Q: What does HSE06@PBE give for α-aluminum phosphate (-3% axial strain in the [11-20] direction)?
A: The calculated minimum direct band gap is 7.756 eV.

Task: estimate the PBE0@PBE result for GaBNAs [P-6m2].
Answer: calculated minimum direct band gap 1.625 eV

Q: What does DFT (PBEsol) give for collinsite (Ca2MgH4P2O10) ((001) biaxial strain, ε = -1%)?
A: The calculated minimum direct band gap is 5.719 eV.

Task: estimate the HSE06@PBE result for Cd3ZnTe2Se2 [Amm2, orthorhombic] (uniaxial strain ∥ [001]: -3.6%, transverse dimensions constant).
Answer: calculated minimum direct band gap 1.311 eV

Task: estimate the DFT (PBEsol) result for K2SeBr6 (potassium hexabromoselenate) [Fm-3m, cubic] (-1% axial strain in the [110] direction).
Answer: calculated minimum direct band gap 1.869 eV

Q: What does DFT (PBE) give for Li3SbS4 (lithium thioantimonate) [I-43m, cubic]?
A: The calculated minimum direct band gap is 1.909 eV.

Q: What does rVV10 give for NaYF4 (sodium yttrium fluoride) [R-3m, rhombohedral] (+1% axial strain in the [0001] direction)?
A: The calculated minimum direct band gap is 6.379 eV.

Q: What does PW91 give for LiAgNb2O6 [R3]?
A: The calculated minimum direct band gap is 2.555 eV.

Q: What does hybrid DFT (HSE06) give for HfTi3O8 [C2/m] (-1.5% uniaxial strain along [001])?
A: The calculated minimum direct band gap is 3.425 eV.

Task: estimate the hybrid DFT (HSE06) result for PbGe3Se4 [Cm, monoclinic] ((010) biaxial strain, ε = +1%).
Answer: calculated minimum direct band gap 0.596 eV

Task: estimate the DFT (PBE) result for SnSiO4 [P-3m1, trigonal].
Answer: calculated minimum direct band gap 1.567 eV

Task: estimate the HSEsol result for SnSi2O6 [C222, orthorhombic] (at the lattice parameters of TiSi2O6).
Answer: calculated minimum direct band gap 4.992 eV

Q: What does HSE06@PBE give for Al2O3 [R3m] (-2.4% uniaxial strain along [0001])?
A: The calculated minimum direct band gap is 6.037 eV.
When unstrained Al2O3 (R-3c) is measured, the band gap is 8.8 eV.

Task: estimate the HSE06@PBE result for CdZn2O3 [Cm, monoclinic] (+1.5% axial strain in the [100] direction).
Answer: calculated minimum direct band gap 1.738 eV

Q: What does GW (G0W0@LDA) give for zinc-blende SiGe [F-43m]?
A: The calculated minimum direct band gap is 2.242 eV.

Q: What does hybrid DFT (HSE06) give for SiSe2 (silicon diselenide) [Ibam, orthorhombic]?
A: The calculated minimum direct band gap is 2.692 eV.